Computed values

| Formula | Symmetry | System | expt. | Method | Remark | Result |
|---|---|---|---|---|---|---|
| ZnSeSC2O6F6 | R3 | - | - | r2SCAN0 | - | computed band gap 7.17 eV |
| Mg2ScTi3C2Sn2 | Fmmm | - | - | PBEsol | - | density of states within about 0.4 eV of the Fermi level 0.655 states/eV per atom; shear modulus (Hill average) 81.88 GPa; Young's modulus (Hill average) 200.2 GPa; highest zone-centre vibration of the computed cell 625.0 cm⁻¹; energy of mixing from MgSc2CSn and MgTi2CSn in the P4/mmm structure 14.78 meV/atom; Poisson's ratio (Hill average) 0.222 |
| mercury telluride (HgTe) | F-43m | under biaxial strain of -2.4% in the (001) plane | HgTe (zinc blende, F-43m): highest zone-centre phonon 116 cm⁻¹ (film, 1.5 K, resonant Raman scattering) | SOGGA | without LO-TO splitting | highest zone-center phonon frequency 121 cm⁻¹ |
| WPt8 | I4/mmm | - | - | HSE06 | - | volume 15.1 Å³ per atom |
| ZrAu2Zn | Fm-3m | - | - | LDA | - | density of states within about 0.2 eV of the Fermi level 0.371 states/eV per atom; mean Fermi velocity 7.040 10⁵ m/s |
| BiLaCs2Se4 | P2/m | - | - | TPSSh | - | computed smallest direct gap 2.562 eV |
| TiTaSi2 | Pmn2_1 | - | - | PBEsol | - | formation energy -0.69 eV per atom |
| RbC2N2Br | C2/m | - | - | GW (G₀W₀@HSE06) | - | computed band gap 8.58 eV |
| Ga4Co3Fe | P4/mmm | - | - | LDA | doubtful | density of states within about 0.2 eV of the Fermi level 0.840 states/eV per atom; spin polarisation near the Fermi level -31.95 % |
| PbRhTiLi | F-43m | - | - | MS2 | - | volume 15.9 Å³ per atom |
| ThHfSi2O8 | I-4m2 | - | - | HSE06+BSE | doubtful | binding energy of the lowest direct exciton 1.026 eV; energy of the lowest bright exciton 5.755 eV; refractive index at 589 nm with excitons 1.981 |
| GaV4Ge | P4/mmm | - | - | PBEsol | - | lowest optical phonon at the zone centre (negative if imaginary) 135.9 cm⁻¹; resistivity from phonons at 300 K (in the basal plane) 25.86 μΩ cm; resistivity from phonons at 300 K (along c) 71.59 μΩ cm; electron-phonon coupling constant λ 0.283; electrons' mean free path at 300 K 4.768 nm |
| Mn2SrSb2 | P-3m1 | under biaxial strain of -2% in the (0001) plane | - | r2SCAN+SOC | not the ground state | density of states within about 0.2 eV of the Fermi level 0.740 states/eV per atom; largest spin moment on one atom 3.953 μB; largest orbital moment on one atom, in size 0.025 μB |
| NiPd2Pt3Sb6 | R-3 | - | - | PBEsol | - | density of states within about 0.4 eV of the Fermi level 0.509 states/eV per atom; shear modulus (Hill average) 35.43 GPa; Young's modulus (Hill average) 97.51 GPa; highest zone-centre vibration of the computed cell 213.8 cm⁻¹; energy of mixing from NiPtSb2 and PdPtSb2 in the P-3m1 structure 10.43 meV/atom; Poisson's ratio (Hill average) 0.376 |
| Ge9Si | R3m | - | - | PET-OMat-S (machine-learned potential) | - | formation energy 0.01 eV per atom |
| GaScN2 | P-3m1 | - | - | evGW@r2SCAN | - | computed smallest direct gap 2.294 eV |
| AlCu2Ag | I-4m2 | - | - | r2SCAN | - | computed band gap 0.00 eV |
| BaBiSbO6 | P312 | - | - | AM05 | - | mean electronic relative permittivity 3.841; long-wavelength refractive index (mean over directions) 1.960; birefringence (extraordinary less ordinary index) -0.247 |
| ZnCdCa2Te2Se2 | Pmm2 | - | - | PBEsol | - | formation energy -0.96 eV per atom |
| V4Nb5Ta | Amm2 | - | - | LDA | doubtful: it includes the strain energy of another functional's geometry | energy of mixing from Ta3V2 and Nb3V2 in the I4/mmm structure 2.541 meV/atom |
| Al4CaSrO8 | F-43m | - | - | HSE06 | - | computed band gap 5.34 eV |
| Ga2Al2As3Bi | R3m | - | - | r2SCAN | - | lowest optical phonon at the zone centre (negative if imaginary) 37.30 cm⁻¹; mean lattice thermal conductivity at 300 K 16.80 W/(m K); lattice thermal conductivity across the c axis at 300 K 21.74 W/(m K); mean lattice thermal conductivity at 300 K with a single isotope of each element 16.96 W/(m K) |
| B2 AlPd | - | - | - | r2SCAN | - | volume 14.2 Å³ per atom |
| AuCsC2 | P4_2/mmc | - | - | r2SCAN | - | formation energy 0.05 eV per atom |
| zinc-blende GaSb | F-43m | at 2 GPa | - | PET-OMAD-S (machine-learned potential) | - | volume 27.4 Å³ per atom |
| ZnSb2S | R3m | - | - | rVV10 | - | shear modulus (Hill average) 15.40 GPa; Young's modulus (Hill average) 39.91 GPa; elastic constant C11 84.24 GPa; elastic constant C12 27.86 GPa; elastic constant C13 17.72 GPa |
| La2Al2O2Se3S | Pmc21 | on the lattice of La2Ga2O2Se3S | - | HSE06 | without LO-TO splitting | highest zone-center phonon frequency 792 cm⁻¹ |
| zinc-blende GaN | F-43m | -1.2% biaxial strain in the (110) plane | unstrained GaN (zinc blende, F-43m): electronic permittivity 5.35 (single crystal, 300 K), refractive index 2.3 (infrared) | r2SCAN | - | lowest optical phonon at the zone centre (negative if imaginary) 555.4 cm⁻¹; mean electronic relative permittivity 5.430; long-wavelength refractive index (mean over directions) 2.330 |
| aluminum tetraoxycarbide (Al4CO4) | I-4 | - | - | HISS | - | lowest optical phonon at the zone centre (negative if imaginary) 280.5 cm⁻¹ |
| In5NP2As2 | R3m | -2.4% biaxial strain in (0001), no Poisson relaxation | - | MACE-MPA-0 (machine-learned potential) | - | energy relative to the unstrained cell 14.69 meV/atom; mean in-plane stress, positive in tension -4.040 GPa |
| MgRb2SiTe4 | I-42m | - | - | HSE06 | - | computed smallest direct gap 2.289 eV |
| Ir2Ti2Eu | I4/mmm | - | - | r2SCAN | - | bulk modulus 136 GPa |